1. yttrium scandium nitride YScN2 (Pmmn): GGA-PBE V/N 13.1 Å³ per atom
2. calcium magnesium sulfide CaMgS2 (R-3m): PBE+D3 (remark: doubtful: it includes the strain energy of another functional's geometry) heat of formation -1.88 eV/atom
3. yttrium aluminum nitride YAlN2 (P3m1): GGA-PBEsol unit-cell parameter a 3.453 angstrom, unit-cell parameter c 16.29 angstrom, crystal density 4.261 g cm⁻³, mean nearest-neighbour distance 1.993 angstrom, mean Al–neighbor distance (4 nearest neighbors) 2.002 angstrom
4. molybdenum indium telluride Mo3InTe3 (P63/m): PET-OMAD-S (machine-learned potential) (remark: without LO-TO splitting) highest Γ-point phonon frequency 267 cm-1
5. HfSiGeN4 (Cm): rVV10 (remark: doubtful: it includes the strain energy of another functional's geometry) mixing enthalpy with respect to R3m HfGe2N4 and R3m HfSi2N4 18.49 meV/atom
6. KTaO3 (potassium tantalum oxide) (P4/mmm), neutral Ta vacancy, biaxial ε∥ = -1% on (001), 30 atoms/cell: GGA-PBE total spin moment per cell 5 Bohr magnetons, highest spin moment of any atom 0.641 Bohr magnetons
7. ordered Sn0.4Si0.6 (Cm), neutral Si vacancy (site 1 of 6), calculated in a cell of 30 atoms: GGA-PBE electronic DOS in a window of about ±0.4 eV centered on the Fermi energy 0.216 states/eV per atom
8. FeW3 (Fm-3m): MACE-MPA-0 (machine-learned potential) polycrystalline longitudinal sound velocity 4.925 km/s, transverse wave speed cT in a polycrystalline solid 2.431 km/s, Debye characteristic temperature from elastic data 329.4 K
9. ordered TaAs0.5P0.5 (Imm2): PET-OMat-S (machine-learned potential) lowest ω_opt(Γ) (< 0 if imaginary) 128.1 cm-1
10. ZnZr2NiIn (Cmmm): GGA-PBE heat of formation -0.41 eV/atom
11. corundum vanadium trioxide, (0001) surface plane, thickness t = 4.7 Å: GGA-PBEsol mean nearest-neighbour distance 1.815 angstrom, vertical distance between the film's topmost and bottommost nuclei 3.643 angstrom, min. internuclear distance 1.782 angstrom
12. anti-CdCl2-type Cs2O (R-3m), (11-20) surface, 18.6 Å film: BLYP surface energy γ 0.20 J m⁻²
13. intermetallic LuIn3 (Pm-3m): GGA-PBEsol unit-cell parameter a 4.520 angstrom [experiment: a = 4.553 Å (diffraction)]
14. lithium tin tungsten oxide Li2SnWO6 (R3), Cd-for-Li substitution (site 1 of 2), 1-in-8 replacement: r²SCAN unit-cell parameter a 5.200 angstrom, unit-cell parameter c 13.77 angstrom, average nearest-neighbor distance at the 3-coordinate dopant site 2.151 angstrom, change in average atomic volume 3.296 %
15. tantalum niobium vanadium nitride Ta3Nb2VN6 (P3), neutral Nb vacancy (3-fold site), calculated in a cell of 36 atoms: GGA-PBE electronic DOS in a window of about ±0.4 eV centered on the Fermi energy 0.254 states/eV per atom
16. intermetallic Fe6Co5Ni (Cmmm), (010) surface plane, thickness t = 17.8 Å: r²SCAN mean nearest-neighbour distance 2.426 angstrom, vertical distance between the film's topmost and bottommost nuclei 16.16 angstrom, min. internuclear distance 2.343 angstrom